Simulation summary

CsCl-type cobalt aluminide ((110) biaxial strain, ε = +1%) was studied in r2SCAN (remark: without LO-TO splitting), where its highest zone-center phonon equals 350 cm-1. YbSi (space group No. 63) (under uniaxial strain of +1.6% in the [100] direction) was studied in PBEsol (remark: without LO-TO splitting), where its highest zone-center phonon equals 396 cm-1. Within PBE, indium antimonide-I ((111) biaxial strain, ε = +1%) (remark: without LO-TO splitting) is found to have a highest zone-center phonon of 164 cm-1. In experiments on unstrained InSb (zinc blende, F-43m), the highest zone-centre phonon is 180 cm⁻¹ (Raman spectroscopy). ordered In₀.₅GaAl₀.₅S₃ (space group No. 8) was studied in SevenNet-0 (machine-learned potential) (remark: doubtful: it relaxed to a cell whose proportions differ from the given one's by over 8%; without LO-TO splitting), where its highest zone-center phonon equals 443 cm-1. Within PBE, YGaAlN₃ (space group No. 8) (under uniaxial strain of +3% in the [100] direction) (remark: without LO-TO splitting) is found to have a highest zone-center phonon of 672 cm-1. Within r2SCAN, ferroelectric LiNbO3 (space group R3c) (-2% uniaxial strain along [1-100]) (remark: without LO-TO splitting) is found to have a highest zone-center phonon of 892 cm-1. In the lab, unstrained LiNbO3 (R-3) shows a highest zone-centre phonon of 738 cm⁻¹ (powder, Raman scattering). ordered Mg₀.₅Cd₀.₅Se (space group No. 156) was studied in PET-OMat-S (machine-learned potential) (remark: without LO-TO splitting), where its highest zone-center phonon equals 262 cm-1. yttrium orthoaluminate (YAlO₃) (space group No. 167) was studied in PBE (remark: without LO-TO splitting), where its highest zone-center phonon equals 739 cm-1. Within MACE-MPA-0 (machine-learned potential), CsSnI₂Br perovskite (space group No. 123) (remark: without LO-TO splitting) is found to have a highest zone-center phonon of 51 cm-1. Within PBE, ordered InP₀.₅Sb₀.₅ (space group No. 115) (remark: without LO-TO splitting) is found to have a highest zone-center phonon of 265 cm-1. Within r2SCAN, CeMg2Si2-type BaPd₂As₂ (remark: without LO-TO splitting) is found to have a highest zone-center phonon of 217 cm-1. ordered Sn₀.₅Ge₀.₅ (space group No. 186) ([0001] axis strained by +2.4%, remaining dimensions unchanged) was studied in MACE-MPA-0 (machine-learned potential) (remark: without LO-TO splitting), where its highest zone-center phonon equals 186 cm-1. magnesium titanate (MgTiO₃) (space group No. 12) ((001) biaxial strain, ε = +4.5%) was studied in PBEsol (remark: without LO-TO splitting), where its highest zone-center phonon equals 783 cm-1. Measurements on unstrained MgTiO3 (R-3) find a highest zone-centre phonon of 714 cm⁻¹ (powder, 293 K, Raman spectroscopy). In₂BAlSbAs₃ (space group No. 8) was studied in MACE-MPA-0 (machine-learned potential) (remark: without LO-TO splitting), where its highest zone-center phonon equals 439 cm-1. Cs4HfTiCl12 (space group R-3m) was studied in PBEsol (remark: without LO-TO splitting), where its highest zone-center phonon equals 363 cm-1. Within SevenNet-l3i5 (machine-learned potential), Zr₃Mo₂AlN₆ (space group No. 156) (remark: without LO-TO splitting) is found to have a highest zone-center phonon of 628 cm-1.